DFT results

BiTlS<sub>2</sub> in R-3m, neutral S antisite on the Bi site, 28 atoms per supercell, pure elements as reference by r2SCAN (remark: doubtful: it includes the strain energy of another functional's geometry) -> defect formation energy 3.36 eV
Ti<sub>2</sub>ZrSr<sub>3</sub>O<sub>9</sub> in P-3m1 by MACE-MPA-0+D3(BJ) (machine-learned potential) -> bulk modulus 170 GPa
GaAlO<sub>3</sub> in Cm by PBEsol -> volume 10.0 Å³/atom
ZrSiC<sub>2</sub> in R3m, neutral Zr antisite on the Si site, 28 atoms per supercell, pure elements as reference by LDA (remark: doubtful: it includes the strain energy of another functional's geometry) -> defect formation energy -0.46 eV
Sb4S3Te3 in Cm, neutral S vacancy (site 2 of 3), 30-atom cell by PBE+D3(BJ) -> mean outward shift of the defect site's first shell of neighbours -0.111 Å, largest shift of a host atom 0.201 Å
Ni<sub>2</sub>ThP<sub>2</sub> in P4/nmm, Th-site Ba, dopant: Ba, 25% by r2SCAN -> density of states within about 0.4 eV of the Fermi level 0.381 states/eV per atom
SnZrS<sub>2</sub>Se<sub>2</sub> in Pm, free-standing 2D crystal, 3-layer stack by PBE+D3(BJ) -> mean distance to the nearest neighbour 2.587 Å, height between the outermost atoms 15.14 Å, mean spacing of the layers 5.953 Å
Hg<sub>2</sub>MgSTe<sub>2</sub> in P3m1, Mg-site Ga, 1 in every 4 substituted by PBEsol -> substitution energy 1.23 eV
SnC in P63mc, under +0.8% of biaxial strain in the (0001) plane by HSE06 -> calculated widest gap near the Fermi level 1.716 eV, calculated gap between filled and empty levels 1.716 eV
RhAsI in P3m1 by PBE+D3(BJ) -> volume 22.2 Å³/atom
AlScLa<sub>2</sub>O<sub>6</sub> in R-3 by PW91 (remark: doubtful) -> hole mass (harmonic mean over directions) 0.996 m_e
TiSn2S3Se3 in R3, sheet, 1 layer by r²SCAN+rVV10 (remark: doubtful: it includes the strain energy of another functional's geometry) -> energy of formation -0.68 eV/atom
GaAl3N4 in Pm, Sc substituting for Al (site 2 of 3), 16.7% Sc by PBE -> calculated widest gap near the Fermi level 3.475 eV, calculated gap between filled and empty levels 3.475 eV; vs observed: Al0.75Ga0.25N (alloy, wurtzite, P63mc): band gap = 5.25 eV (film, 300 K, deep-UV photoluminescence)
BiSbSeTe2 in C2/m, sheet, 2 layers by PBE+D3(BJ) -> mean distance to the nearest neighbour 2.990 Å, height between the outermost atoms 17.08 Å, mean spacing of the layers 9.912 Å
Al<sub>6</sub>Te<sub>3</sub>Se<sub>2</sub>S, free-standing 2D crystal by HSEsol (remark: doubtful) -> electron affinity 3.60 eV
Si<sub>5</sub>CGe<sub>4</sub> in I-4m2 by PBEsol -> energy of formation 0.22 eV/atom
Ni<sub>5</sub>Zr in F-43m, neutral vacancy on the Ni sublattice (6-fold site), in the zirconium-rich limit, using a cell of 24 atoms by PBE (remark: doubtful) -> defect formation energy 1.16 eV
Ru<sub>2</sub>SrAs<sub>2</sub> in I4/mmm by PBEsol -> calculated band gap 0.00 eV; vs observed: band gap = 0 eV (a metal, no gap)
GaAgSeTe in Cm, (010) surface plane, 7.9 Å thick film by LDA (remark: doubtful: the cells may differ in a second way, such as a distortion that only some of them made, so their differences needn't come from the stated change) -> work function 4.57 eV
Al<sub>2</sub>CuNi in P4/mmm by PBEsol -> volume 12.3 Å³/atom
SnGe4Si7 in P1, neutral Sn-on-Si antisite (site 1 of 7), 24-atom cell by HSE06@PBE -> calculated widest gap near the Fermi level 0.763 eV, calculated gap between filled and empty levels 0.763 eV
Ag<sub>3</sub>Na<sub>2</sub>Cl<sub>5</sub> in C2/m, (010) surface plane, 3.9 Å thick film by r2SCAN (remark: doubtful: it includes the strain energy of another functional's geometry) -> surface energy 0.27 J/m2
ordered In<sub>0.5</sub>Ga<sub>0.5</sub>Se in R3m, neutral In antisite on the Ga site, periodic cell with 28 atoms by r²SCAN+D3(BJ) -> mean outward shift of the defect site's first shell of neighbours 0.151 Å, largest shift of a host atom 0.162 Å
Sb<sub>2</sub>Se<sub>3</sub> in Pnma, free-standing 2D crystal, 1L by PBE+D3(BJ) (remark: doubtful) -> mean electron mass 0.14 m_e
TiMg<sub>2</sub>GeO<sub>6</sub> in R3 by GW (G₀W₀@PBE) -> calculated band gap 5.31 eV
AlB4N3P2 in Cm, neutral Al-on-P antisite (4-fold site), 30-atom cell, from the pure elements by PET-OMat-S (machine-learned potential) -> defect formation energy 1.57 eV
Si<sub>2</sub>CGe in P3m1, neutral Si antisite on the Ge site (site 1 of 2), 32 atoms per supercell, pure elements as reference by LDA (remark: doubtful: it includes the strain energy of another functional's geometry) -> defect formation energy -0.30 eV
WMoS3O, sheet by revPBE (remark: doubtful) -> ionization energy 5.65 eV
Sb<sub>2</sub>Te<sub>3</sub> in R-3m, free-standing 2D crystal, 1L by RPBE+D3 -> ionization energy 4.81 eV
Al5InP3As3 in Cm, (010) surface, 6.0 Å film by HSE06@PBE -> electron affinity 4.86 eV
hexagonal WSi2 in P6222 by LDA -> calculated band gap 0.00 eV; vs observed: WSi2 (hexagonal, P6222): band gap = 0.4 eV (film, thermal gap from intrinsic region above 800 K, metastable phase, sheet resistivity vs temperature)
In6N5P in P3m1 by PBEsol -> density of states within about 0.4 eV of the Fermi level 0.068 states/eV per atom